Q: What does self-consistent phonons (a learned potential corrected by PBEsol, on DFT's structure as the potential relaxed it when warm) give for Pd2AgH2 in I4/mmm (temperature: 300)?
A: The lowest static frequency in the superlattice at 300 K by SCPH in a potential corrected to PBEsol is 24 cm⁻¹, the static frequency of the softest mode that doubles the cell at 300 K by SCPH in a potential corrected to PBEsol is 47 cm⁻¹, the static frequency of the lowest optical mode at Γ at 300 K by SCPH in a potential corrected to PBEsol is 87 cm⁻¹, the anharmonicity σ, with zero-point motion, at 300 K by SCPH in a potential corrected to PBEsol is 0.59, the volume at 300 K by SCPH in a potential corrected to PBEsol is 10.33 Å³ per atom and the vibrational free energy at 300 K by SCPH in a potential corrected to PBEsol is 15.0 meV per atom.

Q: What does self-consistent phonons (a learned potential corrected by PBEsol, on DFT's structure as the potential relaxed it when warm) give for CaAgCl$_3$ in R$\bar{3}$c, No. 167 (temperature: 300)?
A: The lowest static frequency in the superlattice at 300 K by SCPH in a potential corrected to PBEsol is -3 cm⁻¹, the static frequency of the softest mode that doubles the cell at 300 K by SCPH in a potential corrected to PBEsol is -3 cm⁻¹, the static frequency of the lowest optical mode at Γ at 300 K by SCPH in a potential corrected to PBEsol is 4 cm⁻¹, the anharmonicity σ at 300 K by SCPH as relaxed by a learned potential corrected to PBEsol is 0.48, the volume at 300 K by SCPH in a potential corrected to PBEsol is 25.75 Å³ per atom and the vibrational free energy at 300 K by SCPH in a potential corrected to PBEsol is -57.1 meV per atom.

Q: What does self-consistent phonons (a learned potential corrected by PBEsol, on DFT's structure as the potential relaxed it when warm) give for TlI in P63/mmc (temperature: 300)?
A: The lowest static frequency in the superlattice at 300 K by SCPH in a potential corrected to PBEsol is 10 cm⁻¹, the static frequency of the softest mode that doubles the cell at 300 K by SCPH in a potential corrected to PBEsol is 12 cm⁻¹, the static frequency of the lowest optical mode at Γ at 300 K by SCPH in a potential corrected to PBEsol is 21 cm⁻¹, the anharmonicity σ at 300 K by SCPH as relaxed by a learned potential corrected to PBEsol is 0.47, the volume at 300 K by SCPH in a potential corrected to PBEsol is 42.09 Å³ per atom and the vibrational free energy at 300 K by SCPH in a potential corrected to PBEsol is -122.0 meV per atom.
In the lab, TlI (Pm-3m) shows a volume of 36.99 Å³/atom (diffraction).

Q: What does self-consistent phonons (a learned potential corrected by PBEsol, on DFT's structure as the potential relaxed it when warm) give for CaAlSi in I4$_1$md, No. 109 (temperature: 300)?
A: The lowest static frequency in the superlattice at 300 K by SCPH in a potential corrected to PBEsol is 32 cm⁻¹, the static frequency of the softest mode that doubles the cell at 300 K by SCPH in a potential corrected to PBEsol is 34 cm⁻¹, the static frequency of the lowest optical mode at Γ at 300 K by SCPH in a potential corrected to PBEsol is 120 cm⁻¹, the anharmonicity σ at 300 K by SCPH in a potential corrected to PBEsol is 0.24, the volume at 300 K by SCPH in a potential corrected to PBEsol is 21.78 Å³ per atom and the vibrational free energy at 300 K by SCPH in a potential corrected to PBEsol is -3.3 meV per atom.

Q: What does self-consistent phonons (a learned potential corrected by PBEsol, on DFT's structure as the potential relaxed it when warm) give for IrAsS in Pmn2$_1$, No. 31 (temperature: 300)?
A: The lowest static frequency in the superlattice at 300 K by SCPH in a potential corrected to PBEsol is 61 cm⁻¹, the static frequency of the softest mode that doubles the cell at 300 K by SCPH in a potential corrected to PBEsol is 75 cm⁻¹, the static frequency of the lowest optical mode at Γ at 300 K by SCPH in a potential corrected to PBEsol is 113 cm⁻¹, the anharmonicity σ at 300 K by SCPH in a potential corrected to PBEsol is 0.13, the volume at 300 K by SCPH in a potential corrected to PBEsol is 16.74 Å³ per atom and the vibrational free energy at 300 K by SCPH in a potential corrected to PBEsol is 10.5 meV per atom.

Q: What does self-consistent phonons (a learned potential corrected by PBEsol, on DFT's structure as the potential relaxed it when warm) give for cubic potassium bismuthide in Fm$\bar{3}$m, No. 225 (temperature: 300)?
A: The lowest static frequency in the superlattice at 300 K by SCPH in a potential corrected to PBEsol is 14 cm⁻¹, the static frequency of the softest mode that doubles the cell at 300 K by SCPH in a potential corrected to PBEsol is 15 cm⁻¹, the static frequency of the lowest optical mode at Γ at 300 K by SCPH in a potential corrected to PBEsol is 55 cm⁻¹, the static frequency of the lowest optical mode at Γ, if it's polar, at 300 K by SCPH in a potential corrected to PBEsol is 55 cm⁻¹, the anharmonicity σ at 300 K by SCPH as relaxed by a learned potential corrected to PBEsol is 0.38 and the volume at 300 K by SCPH in a potential corrected to PBEsol is 40.69 Å³ per atom.
Experiment gives K3Bi (P63/mmc) a volume of 45.17 Å³/atom (diffraction).

Task: estimate the self-consistent phonons (a learned potential corrected by PBEsol, on DFT's structure as the potential relaxed it when warm) result for LiBiTe$_2$ in R$\bar{3}$m, No. 166 (temperature: 300).
Answer: lowest static frequency in the superlattice at 300 K by SCPH in a potential corrected to PBEsol 17 cm⁻¹, static frequency of the softest mode that doubles the cell at 300 K by SCPH in a potential corrected to PBEsol 24 cm⁻¹, static frequency of the lowest optical mode at Γ at 300 K by SCPH in a potential corrected to PBEsol 62 cm⁻¹, static frequency of the lowest optical mode at Γ, if it's polar, at 300 K by SCPH in a potential corrected to PBEsol 62 cm⁻¹, anharmonicity σ at 300 K by SCPH as relaxed by a learned potential corrected to PBEsol 0.34 and volume at 300 K by SCPH in a potential corrected to PBEsol 29.20 Å³ per atom

Task: estimate the self-consistent phonons (a learned potential corrected by PBEsol, on DFT's structure as the potential relaxed it when warm) result for BaSn$_4$Te$_5$ in I4/mmm, No. 139 (temperature: 300).
Answer: lowest static frequency in the superlattice at 300 K by SCPH in a potential corrected to PBEsol 4 cm⁻¹, static frequency of the softest mode that doubles the cell at 300 K by SCPH in a potential corrected to PBEsol 7 cm⁻¹, static frequency of the lowest optical mode at Γ at 300 K by SCPH in a potential corrected to PBEsol 18 cm⁻¹, static frequency of the lowest optical mode at Γ, if it's polar, at 300 K by SCPH in a potential corrected to PBEsol 18 cm⁻¹, anharmonicity σ at 300 K by SCPH as relaxed by a learned potential corrected to PBEsol 0.48 and volume at 300 K by SCPH in a potential corrected to PBEsol 34.20 Å³ per atom

Q: What does self-consistent phonons (a learned potential corrected by PBEsol, on DFT's structure as the potential relaxed it when warm) give for RbMgAs in P4/nmm, No. 129 (temperature: 300)?
A: The lowest static frequency in the superlattice at 300 K by SCPH in a potential corrected to PBEsol is 27 cm⁻¹, the static frequency of the softest mode that doubles the cell at 300 K by SCPH in a potential corrected to PBEsol is 27 cm⁻¹, the static frequency of the lowest optical mode at Γ at 300 K by SCPH in a potential corrected to PBEsol is 69 cm⁻¹, the anharmonicity σ at 300 K by SCPH in a potential corrected to PBEsol is 0.24, the volume at 300 K by SCPH in a potential corrected to PBEsol is 28.71 Å³ per atom and the vibrational free energy at 300 K by SCPH in a potential corrected to PBEsol is -38.8 meV per atom.

Task: estimate the self-consistent phonons (a learned potential corrected by PBEsol, on DFT's structure as the potential relaxed it when warm) result for KScOF$_2$ in P4/mmm, No. 123 (temperature: 300).
Answer: lowest static frequency in the superlattice at 300 K by SCPH in a potential corrected to PBEsol 56 cm⁻¹, static frequency of the softest mode that doubles the cell at 300 K by SCPH in a potential corrected to PBEsol 56 cm⁻¹, static frequency of the lowest optical mode at Γ at 300 K by SCPH in a potential corrected to PBEsol 121 cm⁻¹, static frequency of the lowest optical mode at Γ, if it's polar, at 300 K by SCPH in a potential corrected to PBEsol 121 cm⁻¹, anharmonicity σ at 300 K by SCPH in a potential corrected to PBEsol 0.25 and volume at 300 K by SCPH in a potential corrected to PBEsol 14.20 Å³ per atom

Q: What does self-consistent phonons (a learned potential corrected by PBEsol, on DFT's structure as the potential relaxed it when warm) give for Heusler ScPt$_2$In (temperature: 300)?
A: The lowest static frequency in the superlattice at 300 K by SCPH in a potential corrected to PBEsol is -16 cm⁻¹, the static frequency of the softest mode that doubles the cell at 300 K by SCPH in a potential corrected to PBEsol is 39 cm⁻¹, the static frequency of the lowest optical mode at Γ at 300 K by SCPH in a potential corrected to PBEsol is 76 cm⁻¹, the anharmonicity σ at 300 K by SCPH in a potential corrected to PBEsol is 0.41, the volume at 300 K by SCPH in a potential corrected to PBEsol is 17.40 Å³ per atom and the temperature from which it is stable by SCPH in a potential corrected to PBEsol is 850 K.

Q: What does self-consistent phonons (a learned potential corrected by PBEsol, on DFT's structure as the potential relaxed it when warm) give for NaHf$_2$PS$_2$ in P$\bar{3}$m1, No. 164 (temperature: 300)?
A: The lowest static frequency in the superlattice at 300 K by SCPH in a potential corrected to PBEsol is 28 cm⁻¹, the static frequency of the softest mode that doubles the cell at 300 K by SCPH in a potential corrected to PBEsol is 28 cm⁻¹, the static frequency of the lowest optical mode at Γ at 300 K by SCPH in a potential corrected to PBEsol is 95 cm⁻¹, the anharmonicity σ at 300 K by SCPH in a potential corrected to PBEsol is 0.20, the volume at 300 K by SCPH in a potential corrected to PBEsol is 18.85 Å³ per atom and the vibrational free energy at 300 K by SCPH in a potential corrected to PBEsol is -7.2 meV per atom.